Calculated properties

Experimentally, unstrained PdTi (Pm-3m) has a volume of 16.08 Å³/atom (diffraction). When B19 PdTi [Pmma, No. 51] (-1.2% biaxial strain in the (100) plane) is calculated with DFT-r2SCAN, the volume is 15.3 Å³ per atom.